Calculated properties

germanium telluride (GeTe) in No. 62, (001) facet | r2SCAN+D4 | surface energy γ 0.3 J/m2
Zn4Mg6La(11-20) slab in No. 187 | RPBE | RPBE adsorption energy of OH -1.78 eV | RPBE ΔE_ads(*Cl) -2.31 eV | RPBE-calculated ΔE_ads(Cl) − ΔE_ads(OH) -0.529 eV
half-Heusler NiScSb | HSE06 hybrid DFT | theoretical lowest direct bandgap 1.55 eV | theoretical SOC-corrected band gap 0.35 eV; vs lab value: band gap 0.38 eV (Arrhenius fit of resistivity)
Ti6VGa5 in P2/m | r2SCAN meta-GGA | heat of formation -0.5 eV atom⁻¹
Nb3Cr3N in Fd-3m | r2SCAN meta-GGA | shear modulus μ 119 GPa | Young's modulus E 301 GPa
AgAu8 in I4/mmm, (100) surface | r2SCAN meta-GGA | surface energy γ 1.0 J/m2
Bi2Pd2Ba in No. 11 | r2SCAN meta-GGA | volume per atom 27 A^3/atom
α-zirconium(10-13) slab | r2SCAN+rVV10 | surface energy γ 2.1 J/m2; vs lab value: Zr (α (hcp), P63/mmc): mean surface energy 1.9 J/m²